DFT results

formula, symmetry, case, lab value, theory, remark, V/N [Å³ per atom]
rhombohedral IrTi3Hf2, R-3m, -, -, vdW-DF3-opt2, -, 17.6
rhombohedral TiHfPb2O6, R3, -, -, r²SCAN, -, 16.8
cubic OsSrLi2O6, Fm-3m, -, -, vdW-DF3-opt2, -, 15.1
monoclinic AlGaInSbP4, Pm, -, -, HSEsol, -, 22.6
hexagonal WMo3N4, P-6m2, -, -, PET-OMat-S (machine-learned potential), -, 10.2
trigonal ZnMg5Se2Te4, P3m1, -, -, r²SCAN, -, 30.3
monoclinic Mo3WNbTa, Pm, -, -, PBEsol, doubtful: it relaxed to a cell whose proportions differ from the given one's by over 8%, 16.0
Au2Cd3, P-3m1, -, -, optB88-vdW, -, 21.9
tetragonal AgZrHf2N, P4/mmm, -, -, PBEsol, -, 17.0
rhombohedral Nb2W3Ta2, R-3m, -, -, HSE06, -, 16.8
triclinic BiInK2IBr5, P1, -, -, r²SCAN, -, 40.3
monoclinic Mo2CaO5, P21/m, (100) in-plane biaxial strain of +1.5%, -, r²SCAN, -, 13.1
trigonal HfSeTe, P3m1, P = 1.5 GPa, -, r2SCAN+D3(BJ)-ATM+SOC, -, 26.8
Fr2PdPtH4, Amm2, -, -, HISS, -, 23.2
trigonal Al2Ga4As5Sb, P3m1, -, -, r²SCAN, -, 23.9
VS2, R-3m, -1.6% biaxial strain in the (0001) plane, -, rVV10, -, 17.5
CaO, -, "ε_[110] = +3%, uniaxial", "unstrained CaO (Fm-3m): volume = 13.97 Å³/atom (293 K, diffraction)", r²SCAN, -, 14.1
Na2SnGeI6, R3, -, -, PBEsol, -, 37.2
cubic GaAuLaMg, F-43m, -, -, PET-OMat-S (machine-learned potential), -, 23.1
orthorhombic Ag2Sr2AsPO8, Amm2, -, -, r2SCAN+D3(BJ), -, 14.4
monoclinic Ru6AlNb2Ti3, C2/m, -, -, HSE06, -, 14.5
CaIn2Si2, P-3m1, -, -, PBEsol, -, 23.7
BAlAs2, Pmm2, +1.5% biaxial strain in the (001) plane, -, PBEsol, -, 18.1
tetragonal InAgTe2, I-42d, -, volume = 33.02 Å³/atom (diffraction), LDA, -, 32.0
In2Ga2Se3Te, Cm, -, -, r2SCAN+D3(BJ), -, 28.5
CaF2-type NiSi2, -, (110) in-plane biaxial strain of -2.25%, unstrained NiSi2 (Fm-3m): volume = 13.17 Å³/atom (diffraction), HSE06, -, 12.7
monoclinic Co4LuY3, Cm, P = 2.5 GPa, -, PBEsol, -, 18.3
tetragonal HgZnSi2Bi4, I-4, -, -, HSE12s, -, 32.1
Y4C2SbAs, P-6m2, -, -, PBEsol, -, 20.6
rhombohedral Cd4HgSeTe4, R3m, (0001) in-plane biaxial strain of -0.75%, -, SevenNet-l3i5 (machine-learned potential), -, 34.9
rhombohedral Hg3Cd2S2Te3, R3m, -, -, r2SCAN+rVV10, -, 30.7
orthorhombic GaZn2PdBa, Imm2, P = 2 GPa, -, r²SCAN, -, 21.0